Simulation summary

## La3AlP (space group Cmcm)
DFT (r2SCAN) results
largest atom-resolved magnetic moment: 0.13 μB
saturation magnetic polarisation Js: 0.08 T
magnitude of the spin polarisation P at the Fermi energy: 45 %

## tetragonal LaZr2Os5Ir (space group I4mm)
DFT (r2SCAN) results
remark: the magnetic order is undecided
largest atom-resolved magnetic moment: 0.41 μB
saturation magnetic polarisation Js: 0.04 T
magnitude of the spin polarisation P at the Fermi energy: 11 %
ferromagnetic stabilization energy relative to the lowest competing magnetic order: 0.0 meV per magnetic atom

## SrMgCd (space group P-62m)
DFT (r2SCAN) results
remark: the magnetic order is undecided
largest atom-resolved magnetic moment: 0.03 μB
saturation magnetic polarisation Js: 0.02 T
magnitude of the spin polarisation P at the Fermi energy: 8 %

## hexagonal KZrS2 (space group P63/mmc)
DFT (PBE) results
largest atom-resolved magnetic moment: 0.29 μB
saturation magnetic polarisation Js: 0.08 T
magnitude of the spin polarisation P at the Fermi energy: 48 %
ferromagnetic stabilization energy relative to the lowest competing magnetic order: 2 meV per magnetic atom

## orthorhombic YZrP (space group Pnma)
DFT (r2SCAN) results
largest atom-resolved magnetic moment: 0.37 μB
saturation magnetic polarisation Js: 0.00 T
magnitude of the spin polarisation P at the Fermi energy: 0.0 %
ferromagnetic stabilization energy relative to the lowest competing magnetic order: -10.4 meV per magnetic atom

## ScPb (space group P4/mmm)
DFT (r2SCAN) results
remark: the magnetic order is undecided
largest atom-resolved magnetic moment: 0.53 μB
saturation magnetic polarisation Js: 0.17 T
magnitude of the spin polarisation P at the Fermi energy: 19 %
ferromagnetic stabilization energy relative to the lowest competing magnetic order: 0.0 meV per magnetic atom

## rhombohedral Tl2InCrI6 (space group R-3)
DFT (r2SCAN) results
largest atom-resolved magnetic moment: 3.23 μB
saturation magnetic polarisation Js: 0.00 T
ferromagnetic stabilization energy relative to the lowest competing magnetic order: -17 meV per magnetic atom

## trigonal Y3S2 (space group P-3m1)
DFT (r2SCAN) results
largest atom-resolved magnetic moment: 0.16 μB
saturation magnetic polarisation Js: 0.09 T
magnitude of the spin polarisation P at the Fermi energy: 14 %
ferromagnetic stabilization energy relative to the lowest competing magnetic order: 15 meV per magnetic atom

## cubic ZrCd3 (space group Pm-3m)
DFT (r2SCAN) results
remark: the magnetic order is undecided
largest atom-resolved magnetic moment: 0.34 μB
saturation magnetic polarisation Js: 0.00 T
magnitude of the spin polarisation P at the Fermi energy: 0.0 %
ferromagnetic stabilization energy relative to the lowest competing magnetic order: -3 meV per magnetic atom

## cubic PaSc3Cd4 (space group Im-3m)
DFT (r2SCAN) results
remark: the magnetic order is undecided
largest atom-resolved magnetic moment: 1.30 μB
saturation magnetic polarisation Js: 0.20 T
magnitude of the spin polarisation P at the Fermi energy: 38 %

## cubic Co2GaAl (space group Fm-3m)
DFT (r2SCAN) results
largest atom-resolved magnetic moment: 0.69 μB
saturation magnetic polarisation Js: 0.00 T
magnitude of the spin polarisation P at the Fermi energy: 0.0 %
ferromagnetic stabilization energy relative to the lowest competing magnetic order: -33 meV per magnetic atom

## hexagonal Hf6FeBi2 (space group P-62m)
DFT (r2SCAN) results
largest atom-resolved magnetic moment: 1.69 μB
saturation magnetic polarisation Js: 0.08 T
magnitude of the spin polarisation P at the Fermi energy: 18 %
ferromagnetic stabilization energy relative to the lowest competing magnetic order: 8 meV per magnetic atom

## rhombohedral TlTa2Te4 (space group R-3m)
r2SCAN+rVV10 results
remark: the magnetic order is undecided
largest atom-resolved magnetic moment: 0.31 μB
saturation magnetic polarisation Js: 0.00 T
magnitude of the spin polarisation P at the Fermi energy: 0.0 %
ferromagnetic stabilization energy relative to the lowest competing magnetic order: -1 meV per magnetic atom

## cubic Y2FeH6 (space group Fm-3m)
DFT (r2SCAN) results
largest atom-resolved magnetic moment: 1.19 μB
saturation magnetic polarisation Js: 0.28 T
magnitude of the spin polarisation P at the Fermi energy: 41 %
ferromagnetic stabilization energy relative to the lowest competing magnetic order: 11.6 meV per magnetic atom

## cubic Y2RuSn (space group Fm-3m)
DFT (r2SCAN) results
largest atom-resolved magnetic moment: 1.05 μB
saturation magnetic polarisation Js: 0.00 T
magnitude of the spin polarisation P at the Fermi energy: 0.0 %
ferromagnetic stabilization energy relative to the lowest competing magnetic order: -45 meV per magnetic atom

## AgCrSe2 (space group R3m)
r2SCAN+rVV10 results
largest atom-resolved magnetic moment: 2.91 μB
saturation magnetic polarisation Js: 0.00 T
ferromagnetic stabilization energy relative to the lowest competing magnetic order: -2 meV per magnetic atom
experiment: ordered moment = 2.53 μB (for Cr, at 1.5 K, by neutron diffraction, on a powder), saturation moment per atom = 0.7 μB (hexagonal delafossite-type, polar R3m, single crystal, in a saturating field, pulsed-field magnetization)

## NiCr2S4 (space group C2/m)
r2SCAN+rVV10 results
remark: the magnetic order is undecided
largest atom-resolved magnetic moment: 2.60 μB
saturation magnetic polarisation Js: 0.00 T
ferromagnetic stabilization energy relative to the lowest competing magnetic order: -80 meV per magnetic atom
experiment: ordered moment = 2 μB (monoclinic, for Cr, neutron diffraction)

## monoclinic Lu5YCu4 (space group Cm)
DFT (r2SCAN) results
largest atom-resolved magnetic moment: 0.13 μB
saturation magnetic polarisation Js: 0.07 T
magnitude of the spin polarisation P at the Fermi energy: 7 %

## tetragonal BaMoN2 (space group P4/nmm)
DFT (r2SCAN) results
largest atom-resolved magnetic moment: 0.48 μB
saturation magnetic polarisation Js: 0.23 T
magnitude of the spin polarisation P at the Fermi energy: 7 %
ferromagnetic stabilization energy relative to the lowest competing magnetic order: 6 meV per magnetic atom

## MnNbO4 (space group I41md)
r2SCAN+rVV10 results
largest atom-resolved magnetic moment: 3.28 μB
saturation magnetic polarisation Js: 0.70 T
ferromagnetic stabilization energy relative to the lowest competing magnetic order: 17 meV per magnetic atom

## orthorhombic HfCrB4 (space group Cmmm)
DFT (r2SCAN) results
largest atom-resolved magnetic moment: 1.20 μB
saturation magnetic polarisation Js: 0.00 T
magnitude of the spin polarisation P at the Fermi energy: 0.0 %
ferromagnetic stabilization energy relative to the lowest competing magnetic order: -15 meV per magnetic atom

## hexagonal La2NiI2 (space group P-6m2)
DFT (r2SCAN) results
largest atom-resolved magnetic moment: 0.14 μB
saturation magnetic polarisation Js: 0.06 T
magnitude of the spin polarisation P at the Fermi energy: 42 %
ferromagnetic stabilization energy relative to the lowest competing magnetic order: 45 meV per magnetic atom

## cubic LiRu2Sn (space group Fm-3m)
DFT (r2SCAN) results
largest atom-resolved magnetic moment: 0.68 μB
saturation magnetic polarisation Js: 0.28 T
magnitude of the spin polarisation P at the Fermi energy: 65 %
ferromagnetic stabilization energy relative to the lowest competing magnetic order: 8.8 meV per magnetic atom

## hexagonal NbO2 (niobium dioxide) (space group P63/mmc)
DFT (r2SCAN) results
remark: the magnetic order is undecided
largest atom-resolved magnetic moment: 0.29 μB
saturation magnetic polarisation Js: 0.00 T
magnitude of the spin polarisation P at the Fermi energy: 0.0 %
ferromagnetic stabilization energy relative to the lowest competing magnetic order: -2 meV per magnetic atom

## orthorhombic Zr3TcOs2 (space group Cmcm)
DFT (r2SCAN) results
remark: the magnetic order is undecided
largest atom-resolved magnetic moment: 0.23 μB
saturation magnetic polarisation Js: 0.03 T
magnitude of the spin polarisation P at the Fermi energy: 10 %
ferromagnetic stabilization energy relative to the lowest competing magnetic order: 1 meV per magnetic atom

## YbCuSi (space group P63/mmc)
DFT (r2SCAN) results
remark: the magnetic order is undecided
largest atom-resolved magnetic moment: 0.38 μB
saturation magnetic polarisation Js: 0.00 T
magnitude of the spin polarisation P at the Fermi energy: 0.0 %
ferromagnetic stabilization energy relative to the lowest competing magnetic order: -2 meV per magnetic atom

## Re4MnC2 (space group P-3m1)
DFT (r2SCAN) results
largest atom-resolved magnetic moment: 3.55 μB
saturation magnetic polarisation Js: 0.00 T
magnitude of the spin polarisation P at the Fermi energy: 0.0 %
ferromagnetic stabilization energy relative to the lowest competing magnetic order: -88 meV per magnetic atom

## Nb2PtAl (space group Fm-3m)
DFT (r2SCAN) results
largest atom-resolved magnetic moment: 0.32 μB
saturation magnetic polarisation Js: 0.22 T
magnitude of the spin polarisation P at the Fermi energy: 14 %
ferromagnetic stabilization energy relative to the lowest competing magnetic order: 7 meV per magnetic atom

## tetragonal KNi2Te2 (space group I4/mmm)
DFT (r2SCAN) results
remark: the magnetic order is undecided
largest atom-resolved magnetic moment: 0.66 μB
saturation magnetic polarisation Js: 0.00 T
magnitude of the spin polarisation P at the Fermi energy: 0.0 %
ferromagnetic stabilization energy relative to the lowest competing magnetic order: -1 meV per magnetic atom

## chalcopyrite AgFeSe2 (space group I-42d)
DFT (r2SCAN) results
largest atom-resolved magnetic moment: 3.45 μB
saturation magnetic polarisation Js: 0.00 T
ferromagnetic stabilization energy relative to the lowest competing magnetic order: -432 meV per magnetic atom

## RbK2CoF6 (space group R-3m)
r2SCAN+U results
largest atom-resolved magnetic moment: 3.15 μB
saturation magnetic polarisation Js: 0.00 T
ferromagnetic stabilization energy relative to the lowest competing magnetic order: -1 meV per magnetic atom

## triclinic Li9Cr2F15 (space group P-1)
r2SCAN+U results
remark: the magnetic order is undecided
largest atom-resolved magnetic moment: 2.41 μB
saturation magnetic polarisation Js: 0.29 T